Formula  Symmetry  System  measured  Functional  Remark  Result
InScSb₂S₆  -  sheet  -  MS2  doubtful  ionization potential 5.76 eV
Bi₂ScNaSb₂  Amm2  -  -  GGA-PBE  -  ΔEf -0.31 eV/atom
ZnMg₂O₃  I4/mmm  (001)-plane biaxial strain: -0.8%  -  GGA-PBEsol  without LO-TO splitting  ω_max(Γ) 555 cm⁻¹
Fe₂Mn  C2/m  (001)-plane biaxial strain: -0.75%  -  GGA-PBEsol  -  cell volume per atom 10.2 Å³/atom
L11 NiCu  R-3m  -  -  r2SCAN meta-GGA  doubtful: it includes the strain energy of another functional's geometry  energy per atom referenced to the P4/mmm structure -38.11 meV/atom
Sn4S2SeTe  -  sheet, on the lattice of Ge4S2SeTe  -  SCAN  doubtful: it relaxed to a cell whose proportions differ from the given one's by over 8%  E_vac − E_CBM 3.49 eV
hexagonal K₂CO₃  -  -  -  GGA-PBE  without LO-TO splitting  ω_max(Γ) 1372 cm⁻¹
beta-NaS  P6₃/mmc  (11-20) biaxial strain, ε∥ = +3%, ε⊥ = 0  -  PBE+D3  -  calculated VBM–CBM gap 1.10 eV
MgGeO₂  P4mm  -  -  DFT-LDA  -  calculated minimum direct energy gap 0.748 eV
Sr2TiRuO6  I4/m  -  -  GGA-PBEsol  -  density of states within about 0.2 eV of the Fermi energy 0.286 states/eV per atom; degree of spin polarisation around EF -49.47 %; maximum spin magnetic moment on a single atom 1.328 μ_B
AlGaCu₂O₄  P-3m1  (0001)-plane biaxial strain: -2%  unstrained CuAl0.5Ga0.5O2 (alloy, R-3m): band gap = 2.84 eV (optical absorption)  WC  -  calculated VBM–CBM gap 1.41 eV
In₃PAs₂  I-4m2  -  -  GGA-PBE  without LO-TO splitting  ω_max(Γ) 286 cm⁻¹
Na₂GeO₃  Cmc2₁  under an applied pressure of 5 GPa  -  DFT-LDA  -  hole effective mass mh* harmonically averaged over directions 2.753 m_0
Mg₂CaAs₂  P-3m1  (0001)-plane biaxial strain: +1.6%  -  HSE06@PBE  -  calculated minimum direct energy gap 2.165 eV
cuprite Cu₂O  -  -  volume = 12.97 Å³/atom (diffraction)  GGA-PBEsol  -  cell volume per atom 12.8 Å³/atom
B2 OsTi  Pm-3m  -  volume = 14.47 Å³/atom (diffraction)  GGA-PBE  -  cell volume per atom 14.8 Å³/atom
RuCo  P4/mmm  -  -  GGA-PBEsol  -  speed of sound (longitudinal, polycrystalline) 6.889 km/s; transverse sound velocity vt of the polycrystalline aggregate 3.955 km/s; Debye temperature derived from elastic moduli 575.8 K
HfNb6N7  R-3m  -  -  GGA-PBE  -  density of states within about 0.4 eV of the Fermi energy 0.444 states/eV per atom
brownmillerite Fe₂Sr₂O₅  Ima2  ferromagnetic configuration  Fe2Sr2O5 (Pnma): ordered moment = 4.5 μB (for Fe, 77 K)  GGA-PBEsol  -  density of states within about 0.4 eV of the Fermi energy 0.451 states/eV per atom; degree of spin polarisation around EF -35.29 %; maximum spin magnetic moment on a single atom 3.511 μ_B
Ga₃InB₂P₆  P-4m2  -  -  GGA-PBEsol  -  cell volume per atom 17.7 Å³/atom
InAlAsSb  Pmm2  on the lattice of InGaAsSb  -  GGA-PBE  -  average distance from each atom to its closest neighbor 2.623 Å; mean distance d_avg of the 4 nearest atoms from the Al site 2.619 Å
Mn₄Li₁₂SO₁₁  Amm2  -  -  r2SCAN+rVV10  not the ground state  cell volume per atom 10.5 Å³/atom
Zn₅HgSe₆  Pm  (001) biaxial strain, ε∥ = +2%, ε⊥ = 0  -  SevenNet-l3i5 (machine-learned potential)  -  ΔE vs. the undeformed cell 7.332 meV/atom; average in-plane normal stress (+ tensile, − compressive) 2.268 GPa
CuNi₂Co  R3m  ε_[11-20] = -1.2%, uniaxial  -  GGA-PBE  -  magnetization M 0.68 μB per atom